First-principles data

| crystal | symmetry | case | experiment | functional | remark | result |
|---|---|---|---|---|---|---|
| Fe2(SeO3)3 | P63/m | - | volume = 14.04 Å³/atom (293 K, diffraction) | r2SCAN+D3 | D3 may have made this false | V/N 13.9 A^3/atom |
| gamma′-Fe4N | - | - | a = 3.797 Å (γ' (cubic)) | r2SCAN meta-GGA | - | lattice constant a 3.791 Å |
| orthorhombic Ru2Si3 | - | - | a = 10.991, b = 8.905, c = 5.495 Å (diffraction, on the paper's own axes) | B3LYP | - | lattice constant a 11.197 Å; cell parameter along the b axis 8.994 Å; c lattice constant 5.593 Å |
| rock-salt YSb | Fm-3m | - | - | B3LYP | - | isotropic shear modulus 40.0 GPa; aggregate Young's modulus 98.1 GPa; isotropic Poisson's ratio 0.224; elastic tensor component C11 135 GPa; elastic tensor component C12 21.2 GPa; elastic tensor component C13 21.2 GPa |
| beta-brass (CuZn) | Pm-3m | - | C44 = 82.4 GPa (experiment) | optB86b-vdW | - | elastic tensor component C33 132 GPa; elastic tensor component C44 86.3 GPa; elastic tensor component C66 86.3 GPa |
| cubic CdTe | - | - | C44 = 20.44 GPa (single crystal, 293 K, ultrasonic) | revTPSS | - | elastic tensor component C33 48.0 GPa; elastic tensor component C44 18.3 GPa; elastic tensor component C66 18.3 GPa |
| wurtzite ZnS | P63mc | - | ZnS (phase not stated): cohesive energy = 3.16 eV per atom | r2SCAN+rVV10 | - | cohesive energy 3.35 eV atom⁻¹ |
| scheelite LiLuF4 | - | - | a = 5.13, c = 10.55 Å | vdW-DF2 | - | lattice constant a 5.212 Å; c lattice constant 10.798 Å |
| tellurantimony (Sb2Te3) | - | - | shear modulus = 18 GPa (polycrystal, 300 K, resonant ultrasound), Young's modulus = 45 GPa (polycrystal, 300 K, resonant ultrasound) | PBE+D3 | - | isotropic shear modulus 25.4 GPa; aggregate Young's modulus 62.7 GPa; isotropic Poisson's ratio 0.233; elastic tensor component C11 81.5 GPa; elastic tensor component C12 18.5 GPa; elastic tensor component C13 26.9 GPa |
| vacancy-ordered double perovskite Cs2TeBr6 | - | geometry: r2SCAN-rVV10 | optical gap = 2.68 eV (powder, UV-visible absorption) | HSE06 hybrid DFT | - | computed bandgap energy 2.51 eV |
| spinel MnCr2S4 | - | - | - | r2SCAN meta-GGA | - | ΔHf -1.12 eV atom⁻¹ |
| post-perovskite CaPtO3 | - | - | - | SCAN | - | bulk modulus K 175 GPa |
| C15 NdPt2 | - | - | a = 7.694 Å (diffraction) | r2SCAN0 | - | lattice constant a 7.715 Å |
| bcc W | - | - | shear modulus = 150 GPa, Young's modulus = 407 GPa (bcc, 293 K), Poisson's ratio = 0.28 (bcc), C11 = 533 GPa (bcc), C12 = 204 GPa (bcc, 298 K) | revPBE | - | isotropic shear modulus 148 GPa; aggregate Young's modulus 382 GPa; isotropic Poisson's ratio 0.287; elastic tensor component C11 510 GPa; elastic tensor component C12 192 GPa; elastic tensor component C13 192 GPa |
| H-phase Ti2CS | - | - | a = 3.21, c = 11.2 Å (hexagonal) | r2SCAN+D3 | - | lattice constant a 3.185 Å; c lattice constant 11.165 Å |
| tetragonal MgH2 | - | - | volume = 10.27 Å³/atom (diffraction) | r2SCAN meta-GGA | - | V/N 10.1 A^3/atom |
| AlB2-type TbB2 | - | - | a = 3.28, c = 3.86 Å (hexagonal) | LAK | - | lattice constant a 3.321 Å; c lattice constant 3.921 Å |
| Tl2TeBr6 | P4/mnc | - | a = 7.468, c = 10.682 Å (diffraction) | vdW-DF3-opt2 | - | lattice constant a 7.265 Å; c lattice constant 11.045 Å |
| β-RuP4 | P-1 | - | band gap = 0.64 eV (h, triclinic, powder, 400 to 550 K, thermal gap, twice the resistivity activation energy, resistivity vs temperature) | LAK | - | computed bandgap energy 1.60 eV |
| lawrencite (FeCl2) | R-3m | - | saturation moment per atom = 1.467 μB (single crystal, in a saturating field, 4.2 K, saturation magnetisation above the metamagnetic transition) | AM05 | it relaxed far from the starting structure | net magnetic moment μ 1.33 μ_B/atom |
| NdPO4 | P21/c | - | b = 6.956 Å (powder X-ray diffraction, on the paper's own axes) | HSE06 hybrid DFT | - | lattice constant a 6.408 Å; cell parameter along the b axis 6.990 Å; c lattice constant 8.140 Å; unit cell parameter beta 125.89 deg |
| bcc Nb | - | - | volume = 18.07 Å³/atom (diffraction) | rev-vdW-DF2 | - | V/N 17.8 A^3/atom |
| natisite-type Li2TiGeO5 | - | - | - | r2SCAN+rVV10 | - | V/N 10.6 A^3/atom |
| red bronze KMo3O9 | C2/m | - | volume = 13.59 Å³/atom (diffraction) | vdW-DF3-opt2 | - | V/N 13.5 A^3/atom |
| monoclinic NiP2 | - | - | band gap = 0.73 eV (optical absorption edge at room temperature) | r2SCAN0 | - | computed bandgap energy 1.98 eV |
| orthorhombic PdSe2 | Pbca | - | - | HSE06+D3 | the highest of several in any direction | longitudinal-optical (LO) phonon frequency at the Brillouin zone center 273 cm^-1 |
| CoSb3 skutterudite | - | - | shear modulus = 60 GPa (skutterudite, 298 K, 99% dense), Young's modulus = 148 GPa (skutterudite, 298 K, 99% dense), Poisson's ratio = 0.22 | BEEF-vdW | - | isotropic shear modulus 54.4 GPa; aggregate Young's modulus 132 GPa; isotropic Poisson's ratio 0.213; elastic tensor component C11 167 GPa; elastic tensor component C12 31.5 GPa; elastic tensor component C13 31.5 GPa |
| rock-salt CaS | Fm-3m | - | highest zone-centre phonon = 229 cm⁻¹ (single crystal, infrared reflection) | PBE0 | without LO-TO splitting | highest-frequency Γ mode without LO–TO splitting 226 cm^-1 |
| bowieite (Rh2S3) | - | - | band gap = 0.8 eV (orthorhombic, thermal gap) | HSE06 hybrid DFT | - | computed Eg^dir 1.21 eV |
| ottemannite Sn2S3 | Pnma | geometry: r2SCAN-rVV10 | - | RPA | - | cohesive energy 3.50 eV atom⁻¹ |
| CoTa2O6 | P42/mnm | - | volume = 11.43 Å³/atom (diffraction) | PBE0 | - | V/N 11.4 A^3/atom |
| La3Si2 | P4/mbm | - | a = 7.87, c = 4.5 Å | optB88-vdW | - | lattice constant a 7.922 Å; c lattice constant 4.439 Å |